Computed values

Rb2AuH5 (I4mm, no. 107) by WC => calculated Eg^dir 1.684 eV
SnCGeSi5 (Pmm2), +4.5% shear strain between [001] and [010] by r2SCAN meta-GGA (remark: without LO-TO splitting) => highest Γ-point phonon frequency 677 1/cm
NbZn2Mg (P4/mmm, no. 123), in the NbZn2Al lattice by MS2 => electronic density of states near the Fermi level (within about 0.2 eV) 0.425 states/eV per atom, mean carrier speed at the Fermi energy 4.462 10⁵ m/s
Nb3V2Cr (P2/m, no. 10) by vdW-DF2 => atomic volume 16.4 Å³ per atom
Sc3CoAl3Sn2 (P-62m, no. 189) by GAM => electronic density of states near the Fermi level (within about 0.2 eV) 0.421 states/eV per atom
Sr2CaO3 (P-3m1, no. 164), +1% (0001) biaxial strain by QSGW => calculated Eg^dir 6.938 eV
Li2SrGeS4 (I-42m, no. 121) by DSH => calculated Eg^dir 3.954 eV; vs expt.: band gap 3.75 eV (powder, optical absorption edge)
W3V (Fm-3m, no. 225) by mBEEF => atomic volume 14.8 Å³ per atom
AuCu3O2 (P2) by HSE06 hybrid DFT => calculated Eg^dir 1.745 eV, hole eff. mass (directional harmonic avg.) 0.479 m0
Ag4AuSn (C2, no. 5), uniaxially strained by -3.6% along [001], zero transverse strain by PET-MAD-S 1.6 (machine-learned potential) (remark: without LO-TO splitting) => highest Γ-point phonon frequency 176 1/cm
wurtzite-kesterite silver zinc tin sulfide, +1.5% (001) biaxial strain, out-of-plane dimension fixed by r2SCAN meta-GGA => minimum optical phonon frequency ω_min at the Γ point (imaginary modes negative) 35.99 1/cm
NaCl-type scandium phosphide by PET-OMAD-S (machine-learned potential) => isotropic aggregate VP 7.162 km/s, transverse wave speed cT in a polycrystalline solid 4.150 km/s, ΘD (elastic) 522.7 K